Calculated properties

Crystal, Symmetry, Case, Method, Volume per atom [Å³ per atom], experimental value
C12H8O4S4, "C222_1, #20", +1.2% isotropic strain within the (001) plane, SevenNet-l3i5+D3(BJ) (machine-learned potential), 10.8, "unstrained C12H8O4S4 (C2221): volume = 11.22 Å³/atom (293 K, diffraction)"